cubic SrRuO3 (Pm-3m) was studied in r2SCAN, where its volume equals 12.3 Å3/atom. In experiments on SrRuO3 (Pnma), the volume is 12.08 Å³/atom (diffraction).
Within PET-OMat-S (machine-learned potential), FeRhPtAl (Pmmm) (+1% uniaxial strain along [010]) is found to have a volume of 14.0 Å3/atom.
Within PBEsol, Fe1 Ni6 Pd1 (P4/mmm) is found to have a volume of 11.1 Å3/atom.
Within PBEsol, Al1 Ga1 P3 Sb1 (Imm2) is found to have a volume of 23.1 Å3/atom.
Within PET-OMat-S (machine-learned potential), Co3 Pd1 (Imm2) (under biaxial strain of -3.6% in the (010) plane) is found to have a volume of 11.2 Å3/atom.
Within PBE, In1 S1 Se1 Tl1 (R3m) is found to have a volume of 26.9 Å3/atom.
Within PBE, Ge2 Nd2 Ni3 (Pmma) is found to have a volume of 18.5 Å3/atom.
B1 In1 P2 (R3m) (under biaxial strain of +1.5% in the (10-10) plane) was studied in PET-OMat-S (machine-learned potential), where its volume equals 18.6 Å3/atom.
Within MACE-MPA-0 (machine-learned potential), Ba3 Nb1 O7 Rh1 (I4mm) (under biaxial strain of +2.4% in the (100) plane) is found to have a volume of 16.1 Å3/atom.
Within PBEsol, C1 N1 Ta1 W1 (R3m) (-1.5% [0001] uniaxial strain) is found to have a volume of 10.6 Å3/atom.
B1 Ga3 N8 Sb4 (Pm) was studied in PBE, where its volume equals 16.5 Å3/atom.
Sb2 Sn1 Te4 (I-4m2) was studied in PBEsol, where its volume equals 32.6 Å3/atom. Experimentally, Sb2 Sn1 Te4 (R-3m) has a volume of 31.94 Å³/atom (diffraction).
Within PET-OMat-S (machine-learned potential), ScTaO4 (Cmc21) is found to have a volume of 13.0 Å3/atom.
In3GaN4 (P3m1) (+2% biaxial strain in the (0001) plane) was studied in GFN1-xTB (tight binding), where its volume equals 16.5 Å3/atom.
Within PBE, zirconium mononitride (P63/mmc) is found to have a volume of 12.1 Å3/atom. In experiments on ZrN (Fm-3m), the volume is 11.99 Å³/atom (diffraction).
C1 Si7 (Pm) was studied in r2SCAN, where its volume equals 17.3 Å3/atom.
Within SevenNet-0 (machine-learned potential), Mn2 O6 Ti1 Zr1 (R3) (under biaxial strain of +1.5% in the (0001) plane) is found to have a volume of 12.2 Å3/atom.
PbSnSeTe (P4/mmm) was studied in PBEsol, where its volume equals 29.9 Å3/atom.
Within PET-MAD-S 1.6 (machine-learned potential), Hf1 Re1 S2 Te2 (Imm2) is found to have a volume of 24.6 Å3/atom.
Within PBE, Ba2 Nb1 O6 Sn1 (P4/mmm) is found to have a volume of 14.8 Å3/atom.
NiRu (P4/mmm) was studied in PET-OMat-S (machine-learned potential), where its volume equals 12.3 Å3/atom.
Co6 Mo1 Ta1 (P-6m2) (under biaxial strain of -2.25% in the (0001) plane) was studied in r2SCAN, where its volume equals 11.0 Å3/atom.
B1 N1 Si2 (Pmm2) was studied in PBEsol, where its volume equals 10.9 Å3/atom.
Within PET-OMat-S (machine-learned potential), beta-MnO2 (P42/mnm) (-1.5% biaxial strain in the (001) plane) is found to have a volume of 9.6 Å3/atom. When unstrained MnO2 (P42/mnm) is measured, the volume is 9.30 Å³/atom (diffraction).